Simulation summary

When unstrained TaP (non-centrosymmetric body-centred tetragonal (NbAs type), I41md) is measured, the highest zone-centre phonon is 410.9 cm⁻¹ (single crystal, 300 K, polarized micro-Raman).
Task: estimate the DFT (r2SCAN) result for tantalum monophosphide (TaP) (space group P-6m2) ((0001) biaxial strain, ε = +2.4%) (remark: without LO-TO splitting).
Answer: top optical phonon 358 cm-1

Q: What does DFT (PBEsol) give for Sr$_{2}$RuO$_{2}$S$_{2}$ (space group I4/mmm) (+1.5% (110) biaxial strain, out-of-plane dimension fixed)?
A: The net moment is 0.27 μB/atom.

When GaP (F-43m) is measured, the electron mass is 0.25 m_e (n-type, cyclotron mass, B along [100], pulsed-field cyclotron resonance).
Q: What does TASK give for wurtzite gallium monophosphide (+1.5% axial strain along [1-100] at fixed cross-section) (remark: doubtful)?
A: The mean electron mass is 0.20 m_e.

Task: estimate the DFT (LDA) result for MoSeTe (space group P-3m1).
Answer: energy of formation -0.46 eV/atom